Simulation summary

NbCu2 in P6/mmm | MACE-MPA-0 (machine-learned potential) | atomic volume: 14.0 Å³/atom
Cs2NbOF5 in I4mm | r2SCAN+D3(BJ)-ATM | atomic volume: 21.2 Å³/atom
MoAl in P63/mmc | MACE-MPA-0 (machine-learned potential) | atomic volume: 15.5 Å³/atom
Cs4Pt2S2TeSe in Cm, pressure: 8 GPa | DFT-PBEsol | atomic volume: 25.8 Å³/atom
HgPbS in Pmn21 | PET-OMAD-S (machine-learned potential) | atomic volume: 28.3 Å³/atom
ZrCu2SiGe in Cmcm | MACE-MPA-0 (machine-learned potential) | atomic volume: 15.0 Å³/atom
FeCo2Mg4 in I4/mmm | MACE-MPA-0 (machine-learned potential) | atomic volume: 16.6 Å³/atom
ScZnAlO4 in R3m | PET-OMat-S (machine-learned potential) | atomic volume: 11.1 Å³/atom
GeSi2 in P3m1 | DFT-r2SCAN | atomic volume: 20.9 Å³/atom
La8AgAuAl2 in I4/mmm | TM | atomic volume: 29.0 Å³/atom
half-Heusler NbRuSb in F-43m | PET-MAD-S 1.6 (machine-learned potential) | atomic volume: 19.5 Å³/atom
TiV2Ru in F-43m | DFT-r2SCAN | atomic volume: 13.8 Å³/atom
Cs2SnCl2I2 in I4/mmm, -0.8% biaxial strain in the (100) plane | DFT-PBEsol | atomic volume: 40.6 Å³/atom
ZrSnSe2Te2 in C2/m | optB88-vdW | atomic volume: 30.4 Å³/atom
TaCo2Ga in I4/mmm | DFT-PBEsol | atomic volume: 12.7 Å³/atom [measured: TaCo2Ga (Fm-3m): volume 12.99 Å³/atom (diffraction)]
Mg2CdO3 in P-3m1, +0.8% biaxial strain in the (10-10) plane | DFT-PBEsol | atomic volume: 10.7 Å³/atom
NaBaLaWO6 in F-43m | DFT-r2SCAN | atomic volume: 15.7 Å³/atom
BaPt2As in I-42d, -3% uniaxial strain along [110] | OFR2 | atomic volume: 26.9 Å³/atom
ZrRhNiCu in Pmmm, uniaxially strained by +4.5% along [001] | DFT-HSE06 | atomic volume: 14.3 Å³/atom
Ba2Zn2SiPb in Amm2 | DFT-HSE06 | atomic volume: 30.3 Å³/atom
FrPdH2 in Cmcm | HISS | atomic volume: 23.5 Å³/atom
IrRhZnAl in F-43m | r2SCAN-L | atomic volume: 13.6 Å³/atom
Zr2CuAs4 in P-4m2, biaxially strained by +0.75% in the (001) plane | DFT-PBEsol | atomic volume: 18.0 Å³/atom
Mg2Y3Sc in P4/mmm, uniaxially strained by +3% along [100] | DFT-HSE06 | atomic volume: 28.7 Å³/atom